DFT-LDA run on C5Nb4V (R-3m) finished: electronic DOS in a window of about ±0.2 eV centered on the Fermi energy = 0.424 states/eV per atom
WC run on ilmenite-type MgSnO3 (R-3), -1% biaxial strain in the (0001) plane finished: average electron effective mass = 0.27 m_e
GGA-PBE run on O2Sn (P42/nmc) finished: frequency of the lowest Γ-point optical mode (negative values denote imaginary frequencies) = 35.22 1/cm
PET-OMat-S (machine-learned potential) run on MoNb2Si8V (P4/mmm) finished: volume per atom = 14.0 Å^3/atom
MACE-MPA-0 (machine-learned potential) run on GeHf2O8Sn (Cmm2) finished: GH = 97.13 GPa, Hill Young's modulus EH = 249.1 GPa, Poisson's ratio νH in the Hill approximation = 0.282, polycrystalline longitudinal sound velocity = 6.379 km/s, shear sound speed (polycrystalline) = 3.513 km/s, Debye temperature ΘD from the average sound velocity = 510.7 K
GGA-PBEsol run on CdNb2S7Zn (C2) finished: hole effective mass mh* harmonically averaged over directions = 0.491 m_e
GGA-PBE run on C5Hf2Nb2Ti (I4mm), at a pressure of 8 GPa finished: electronic DOS in a window of about ±0.2 eV centered on the Fermi energy = 0.272 states/eV per atom
GGA-PBE run on O5SiY2 (Cmcm) finished: theoretical density = 4.381 g/cm3, avg. NN distance rNN = 1.916 Å, a = 4.005 Å, lattice constant b = 10.78 Å, cell length c = 10.04 Å, Si-site bond length averaged over the 2 nearest neighbours = 1.738 Å; vs expt.: O5SiY2 (phase not stated): density = 4.49 g/cm³
HSEsol run on BiNbSe4, 2D form, +1.5% in-plane uniaxial strain perpendicular to the shortest lattice vector finished: vacuum work function = 5.75 eV
GGA-PBE run on rutile O2V (P42/mnm) finished: a = 4.588 Å, cell length c = 2.843 Å, theoretical density = 4.602 g/cm3, avg. NN distance rNN = 1.925 Å, smallest first-neighbour distance of oxygen = 1.925 Å, largest O–ligand distance in the first coordination shell = 1.946 Å; vs expt.: a = 4.53, c = 2.869 Å (rutile, high-temperature tetragonal phase), density = 4.65 g/cm³ (tetragonal, theoretical density)
DFT-LDA run on As3In5P2 (R3m) (remark: doubtful: it includes the strain energy of another functional's geometry) finished: E_form = -0.19 eV atom⁻¹
GGA-PBE run on SbScSe2Te, 2D form (remark: doubtful) finished: E_vac − E_VBM = 6.04 eV
GGA-PBE run on As4Cu7V (C2/c) finished: volume per atom = 15.7 Å^3/atom
PBE0@PBE run on Cd2PbSSe2 (P-3m1), +1.2% (0001) biaxial strain finished: theoretical Eg (direct) = 1.967 eV
HSE06 hybrid DFT run on CaTi2O5 (Pmmn), at 10 GPa finished: theoretical Eg (direct) = 4.317 eV
DFT-LDA run on Sn3S5Se (P3m1) finished: hole effective mass mh* harmonically averaged over directions = 0.537 m_e
r2SCAN meta-GGA run on beta-N4Sn3 (remark: doubtful) finished: hole effective mass mh* harmonically averaged over directions = 2.408 m_e
PBE+D3(BJ) run on BeHgTe4Zn2 (C2), +0.8% (001) biaxial strain finished: volume per atom = 29.1 Å^3/atom
GGA-PBEsol run on O6PbSrTi2 (Pmm2), under +4.5% shear between [001] and [100] finished: ε(0) = 102.5; vs expt.: unstrained O6PbSrTi2 (alloy, P4mm): static permittivity = 813 (298 K, dielectric measurement at 100 Hz)
HSE06@PBE run on defect chalcopyrite CdGa2S4, +3% [100] uniaxial strain, lateral dimensions fixed finished: theoretical energy gap = 3.05 eV; vs expt.: unstrained CdGa2S4 (defect chalcopyrite, I-4): band gap = 3.44 eV (298 K)
GGA-PBEsol run on MgO2Zn (R3m), +0.8% (0001) biaxial strain finished: volume per atom = 12.0 Å^3/atom
GGA-PBEsol run on bcc In finished: electronic DOS in a window of about ±0.2 eV centered on the Fermi energy = 0.462 states/eV per atom, avg. Fermi velocity vF = 15.13 10⁵ m/s, elastic modulus C11 = 43.62 GPa, elastic modulus C12 = 46.64 GPa, elastic modulus C44 = 11.32 GPa
GGA-PBEsol run on In2Y (P4/nmm) finished: volume per atom = 25.4 Å^3/atom
HSE06@PBE run on As3Ga4P (P3m1), at a pressure of 4.5 GPa finished: theoretical energy gap = 1.49 eV; vs expt.: As3Ga4P (alloy, F-43m): band gap = 1.72 eV (film, photoluminescence)